Calculated properties

With DFT-HSE06, we obtain for ordered Mg0.25Cd0.75S (space group P3m1) (uniaxial strain ε = +3% along [0001]) a calculated direct gap Eg,dir of 2.398 eV, an E_strained − E_unstrained of 4.794 meV/atom and a stress along the uniaxial loading direction (positive for tension) of 2.126 GPa.
Calculations on TiAgSn (space group F-43m) with PET-OMat-S (machine-learned potential) (remark: not the ground state) yield a polycrystalline longitudinal sound velocity of 3.976 km s⁻¹, a shear sound speed (polycrystalline) of 1.834 km s⁻¹ and a Debye temperature from elastic wave velocities of 221.5 K.
With DFT-r2SCAN, we obtain for Zn2SeTe (space group Pmmn) an average DOS within approximately ±0.2 eV of the Fermi level of 0.235 states/eV per atom.
Calculations on ordered HfPtSe3.5Te0.5 (space group P3m1) with vdW-DF3-opt1 yield a lowest optical phonon frequency at Γ (imaginary shown as negative) of 18.06 cm-1.
With DFT-HSE06, we obtain for CuAlSe2 (space group P-4m2) (on the lattice of CuAlS2) a calculated direct gap Eg,dir of 2.652 eV. In the lab, unstrained CuAlSe2 (I-42d) shows a band gap of 2.61 eV (diffuse reflectance).
With PBE0, we obtain for KBi2NbO6 (space group C2/m) a V/N of 16 Å³ per atom.
With PET-OMAD-S (machine-learned potential), we obtain for ilmenite cadmium metastannate a V/N of 13 Å³ per atom.
With MACE-MPA-0 (machine-learned potential), we obtain for VW2 (space group I4/mmm) (+4.5% shear strain between [001] and [110]) a lowest optical phonon frequency at Γ (imaginary shown as negative) of 155.2 cm-1.
With PET-OMat-S (machine-learned potential), we obtain for NaSrP (space group R-3m) a c44 of 17.18 GPa, a ν_VRH of 0.249, a polycrystalline longitudinal sound velocity of 4.640 km s⁻¹, a shear sound speed (polycrystalline) of 2.681 km s⁻¹ and a Debye temperature from elastic wave velocities of 284.7 K.
With DFT-HSE06, we obtain for HfZr4Ga (space group P4/mmm) (remark: doubtful: it includes the strain energy of another functional's geometry) a ΔEf of -0.1 eV atom⁻¹.
Calculations on Sn3SiGe4 (space group Amm2) with DFT-PBEsol yield a V/N of 27 Å³ per atom.
With LC-ωPBE, we obtain for ordered Cs1.5Na0.5Mo0.5W0.5O4 (space group P3m1) a Hill shear modulus of 9.88 GPa, an isotropic Young's modulus in the Voigt–Reuss–Hill (VRH) scheme of 25.96 GPa, a Γ-point frequency of the computational cell's topmost phonon branch of 990.2 cm-1, a mixing energy relative to Cs3NaMo2O8 and Cs3NaW2O8 in the P-3m1 structure of 0.044 meV/atom, a ν_VRH of 0.313 and a polycrystalline longitudinal sound velocity of 2.781 km s⁻¹.
Calculations on ordered Sn0.125Ge0.875 (space group I-42m) with DFT-HSE06 yield a ΔEf of 0.3 eV atom⁻¹.
Calculations on BaCd2F6 (space group Immm) with DFT-r2SCAN yield a D_calc of 5.819 g/cc, an average nearest-neighbour interatomic distance of 2.369 Å, an a-axis lattice constant of 4.045 Å, a lattice parameter b of 5.734 Å, a cell length c of 11.71 Å and a mean bond length between the Cd site and its 8 nearest neighbours of 2.384 Å.
With DFT-PBEsol, we obtain for cubic perovskite lithium barium fluoride a ΔEf of -3.5 eV atom⁻¹.
With DFT-r2SCAN, we obtain for ordered In0.5Ga0.5P0.5As0.5 (space group P2221) a bulk elastic modulus of 70 GPa.